Simulation summary

With r2SCAN+rVV10, we obtain for B2TeO6 (space group #147) a theoretical band gap E_g of 3.76 eV. Calculations on GeAs2 (space group Pnma) with DD-RSH-CAM with spin-orbit coupling yield a theoretical band gap E_g of 0.46 eV. Experiment gives GeAs2 (Pbam) a band gap of 1.06 eV. With GW (G₀W₀@r2SCAN), we obtain for Ca3CrN4 (space group #114) a theoretical band gap E_g of 2.35 eV. Calculations on Cs2NiSb2 (space group Cmmm) with r2SCAN+rVV10 yield a theoretical band gap E_g of 0.00 eV. Calculations on VCO4 (space group #12) with r2SCAN+D4 yield a theoretical band gap E_g of 1.54 eV. Calculations on ordered RbTa0.5Nb0.5O3 (space group #12) with HSE06 yield a theoretical band gap E_g of 4.71 eV. Calculations on PbTi2O5 (space group #59) with HSE06 yield a theoretical band gap E_g of 3.76 eV. With r2SCAN+rVV10, we obtain for Sr2Sb2O2Se3 (space group #15) a theoretical band gap E_g of 1.36 eV. Experiment gives Sr2Sb2O2Se3 (P21/c) an optical gap of 1.72 eV (at an unstated temperature, by diffuse reflectance, on a powder). With HSE06, we obtain for MgHfCr4Ga2 (space group P4/mmm) a theoretical band gap E_g of 0.67 eV. With HSE06, we obtain for TlI3 (space group R-3m) a theoretical band gap E_g of 1.35 eV. Calculations on CaLaO(BO3) (space group #25) with r2SCAN yield a theoretical band gap E_g of 2.05 eV. With DD-r2SCANH with spin-orbit coupling, we obtain for AgScS2 (space group #113) a theoretical band gap E_g of 1.61 eV. With HSE06, we obtain for Mg2AsN3 (space group Cmc21) a theoretical band gap E_g of 4.16 eV. Calculations on CsNb(PO4)2 (space group #12) with HSE06 yield a theoretical band gap E_g of 4.26 eV. Calculations on SrThN2 (space group #194) with HSE06 yield a theoretical band gap E_g of 1.81 eV. With r2SCAN, we obtain for TaO2 (space group #141) a theoretical band gap E_g of 0.00 eV. In the lab, TaO2 (P42/mnm) shows a band gap of 0.3 eV (film, spectroscopic ellipsometry).